Calculated properties

1. cubic perovskite lead metastannate: vdW-DF shear modulus (Hill average) 77.95 GPa, Young's modulus (Hill average) 194.9 GPa, elastic constant C11 242.6 GPa, elastic constant C12 73.74 GPa, elastic constant C44 73.89 GPa
2. GeZnSSe [P-6m2], pressurized to 3 GPa: DFT (PBE) calculated band gap 0.16 eV
3. MnLi2Sn [Fm-3m]: PW91 net moment 1.08 μB per atom
4. ordered Hg0.5Cd0.5Se0.5Te0.5 [Pmm2], (010) plane strained biaxially by -1.5%: r2SCAN meta-GGA volume 31.8 Å³ per atom
5. ordered SrZr0.5Hf0.5O3 [Pmm2]: DFT (PBE) (remark: doubtful: it includes the strain energy of another functional's geometry) energy of formation -3.33 eV per atom
6. Sn2AsI [R-3m], pressurized to 6 GPa: DFT-LDA volume 25.9 Å³ per atom
7. manganese diboride [P6/mmm]: vdW-DF-cx (remark: not the ground state) net moment 0.58 μB per atom [experimental value: saturation moment per atom = 0.0633 μB (AlB2 type)]
8. Si2CrMo2N5 [R3m]: DFT (PBEsol) (remark: not the ground state; doubtful) net moment 0.21 μB per atom
9. ordered Ge0.625Si0.375 [Pmm2], uniaxially strained by +0.75% along [100]: Tersoff (force field) energy relative to the unstrained cell 0.556 meV/atom, uniaxial stress, positive in tension 1.097 GPa
10. TiN [Fm-3m], on the lattice of ZrN: DFT (PBEsol) (remark: without LO-TO splitting) top optical phonon 267 cm⁻¹
11. Hf3FePd2Ga3 [P-6]: DFT (PBE) net moment 0.02 μB per atom
12. ilmenite-type calcium metastannate, pressurized to 3 GPa: DFT (PBEsol) volume 13.0 Å³ per atom [experimental value: CaSnO3 (R-3) at ambient pressure: volume = 13.29 Å³/atom (diffraction)]
13. FeCo3Zn4O8 [Cm]: PBE+U largest spin moment on one atom 3.710 μB
14. BaCaMg4As4 [P2/m]: PET-OMat-S (machine-learned potential) energy of formation -0.92 eV per atom
15. Fe2Co3Ni3 [P4mm], (001) plane strained biaxially by -1.5%: MACE-MPA-0 (machine-learned potential) volume 11.1 Å³ per atom
16. Ni2AuIn3 [Cccm]: SevenNet-l3i5 (machine-learned potential) shear modulus (Hill average) 29.98 GPa, Young's modulus (Hill average) 81.79 GPa
17. YLuCl6 [C2], uniaxially strained by +1% along [100]: PBE0 calculated smallest direct gap 6.942 eV
18. CoFe [P-6m2]: r2SCAN meta-GGA elastic constant C13 170.4 GPa, elastic constant C33 595.0 GPa, elastic constant C44 116.5 GPa, Poisson's ratio (Hill average) 0.284, longitudinal speed of sound in a polycrystal 7.337 km/s, transverse speed of sound in a polycrystal 4.026 km/s
19. argutite (germanium(IV) oxide), (001) plane strained biaxially by +2%: PET-OMat-S (machine-learned potential) volume 10.0 Å³ per atom [experimental value: unstrained GeO2 (P42/mnm): volume = 9.20 Å³/atom (diffraction)]
20. VSnO4 [Cmmm], +3.6% [100]/[001] shear strain: AM05 density of states within about 0.2 eV of the Fermi level 0.388 states/eV per atom, spin polarisation near the Fermi level 99.79 %, largest spin moment on one atom 1.000 μB, energy relative to the unstrained cell 5.853 meV/atom, shear stress 4.651 GPa
21. Ge3Si5 [Amm2], -1.6% uniaxial strain along [010]: Tersoff (force field) (remark: without LO-TO splitting) top optical phonon 509 cm⁻¹
22. MgScPtSi [P63mc], -3% uniaxial strain along [1-100]: DFT (PBEsol) density of states within about 0.2 eV of the Fermi level 0.341 states/eV per atom, energy relative to the unstrained cell 9.404 meV/atom, uniaxial stress, positive in tension -5.754 GPa
23. CaMgAsI [Pmm2]: PBE+D3 calculated smallest direct gap 1.364 eV
24. CoPdB [Ima2]: BLYP energy of formation 0.05 eV per atom